Calculated properties

With PET-OMat-S+D3(BJ) (machine-learned potential), we obtain for TiSnSi$_8$C$_{10}$ [R3m, #160] a bulk modulus of 196 GPa.
Calculations on cubic cesium silver antimony bromide with DFT-PBEsol yield a lattice constant a of 11.08 Å. Experimentally, it has a = 11.158 Å (single crystal, single-crystal X-ray diffraction).
Calculations on a sheet of WSSe [R3m] (2 layers) with DFT-PBE yield a hole mass (harmonic mean over directions) of 0.917 m_e.
With DFT-PBEsol, we obtain for a (100) slab of YCo$_2$Ge$_2$ [I4/mmm, #139] (7.8 Å thick film) a work function of 4.31 eV.
Calculations on a 2D sheet of Sn$_5$S$_7$Se$_3$ [Cm, #8] (1 layer thick) with PBE+D3(BJ) (remark: doubtful) yield an electron affinity of 5.23 eV.
Calculations on a (110) slab of WGeSi [I4mm, #107] (11.5 Å thick film) with DFT-PBEsol yield a work function of 4.41 eV.
With r2SCAN+D3(BJ)-ATM, we obtain for As substituting for O (7-fold site) in Cs2RbTaO8 [I-42m] (1 in 16) a net spin moment of the cell of 1 μB and a largest spin moment on one atom of 0.133 μB.
With DFT-PBE, we obtain for a Mo$_{\mathrm{W}}$ center in a sheet of tungsten disulfide (substitution level 1/12) an electron affinity of 3.99 eV.